Simulation summary

1. SrNi4Zn8 (space group I4/mmm, tetragonal): DFT-r2SCAN volume per atom 14.3 Å³/atom
2. La3MgBi5 (space group P63/mcm): DFT-PBEsol volume per atom 29.5 Å³/atom
3. Ce3Zr5O16 (space group C222): DFT-r2SCAN volume per atom 12.2 Å³/atom
4. CuCdAsO4 (space group Cmcm): DFT-r2SCAN volume per atom 12.5 Å³/atom
5. Pu6TaO12 (space group R-3, rhombohedral): DFT-r2SCAN volume per atom 14.7 Å³/atom
6. La3Rh7As4 (space group C2/m, monoclinic): DFT-r2SCAN volume per atom 18.1 Å³/atom
7. Ni2Cu (space group P-3m1, trigonal): DFT-r2SCAN volume per atom 10.8 Å³/atom
8. ferrotapiolite (ferrous tantalate): DFT-r2SCAN volume per atom 11.6 Å³/atom; vs experiment: volume 11.52 Å³/atom (diffraction)
9. HfSe2Br2 (space group C2/m): HSE06+D3 volume per atom 25.8 Å³/atom
10. Hf5Se4 (space group I4/m, tetragonal): DFT-r2SCAN volume per atom 21.2 Å³/atom
11. TaFeSi (space group Pnma, orthorhombic): DFT-r2SCAN volume per atom 13.6 Å³/atom
12. Sr24YIr7O48 (space group P-1, triclinic): DFT-r2SCAN volume per atom 14.3 Å³/atom
13. L10-ordered FeAu: DFT-r2SCAN volume per atom 15.1 Å³/atom
14. BaHf7IrO16 (space group P1, triclinic): r2SCAN0 volume per atom 12.7 Å³/atom
15. SrHg16Cd15O32 (space group C2/m, monoclinic): r2SCANh volume per atom 16.3 Å³/atom
16. NaTa3N5 (space group Cmcm, orthorhombic): DFT-r2SCAN volume per atom 11.8 Å³/atom; vs experiment: volume 11.69 Å³/atom (diffraction)
17. Pb2CdTeO6 (space group C2/c): DFT-r2SCAN volume per atom 14.1 Å³/atom
18. MgIn2S4 (space group Fd-3m): DFT-r2SCAN volume per atom 22.5 Å³/atom; vs experiment: volume 21.80 Å³/atom (diffraction)
19. Al2Si2O7 (space group C2/m): DFT-r2SCAN volume per atom 9.8 Å³/atom
20. Ag16Hg7AuGe8O32 (space group P1, triclinic): DFT-r2SCAN volume per atom 14.8 Å³/atom
21. barium copper tin selenide (BaCu2SnSe4) (space group Ama2, orthorhombic): DFT-HSE06 volume per atom 26.9 Å³/atom; vs experiment: volume 26.37 Å³/atom (298 K, diffraction)
22. Cu2GaAlTe4 (space group I-4, tetragonal): HSE06+D3 volume per atom 26.3 Å³/atom
23. Ca2Zn5Si (space group Amm2, orthorhombic): DFT-r2SCAN volume per atom 18.5 Å³/atom
24. Sc3NiSi2 (space group Pnma, orthorhombic): DFT-r2SCAN volume per atom 18.1 Å³/atom
25. Cd5Se4S (space group Imm2, orthorhombic): r2SCAN+rVV10 volume per atom 27.7 Å³/atom
26. Co2Nb4Te13 (space group C2/m): r2SCAN+rVV10 volume per atom 27.3 Å³/atom
27. AgMgGaSe3 (space group Cm, monoclinic): DFT-r2SCAN volume per atom 25.4 Å³/atom
28. CaMg2Sb2 (space group P-3m1, trigonal): DFT-r2SCAN volume per atom 28.4 Å³/atom; vs experiment: volume 28.51 Å³/atom (diffraction)
29. In2GeSe (space group I4_1/amd, tetragonal): r2SCAN+rVV10 volume per atom 23.5 Å³/atom
30. AgPSe (space group Pnma, orthorhombic): DFT-r2SCAN volume per atom 22.8 Å³/atom
31. CdI2-type nickel ditelluride: optB86b-vdW volume per atom 22.6 Å³/atom; vs experiment: volume 22.94 Å³/atom (diffraction)
32. In3SbS6 (space group P2_1/m, monoclinic): r2SCAN+rVV10 volume per atom 23.0 Å³/atom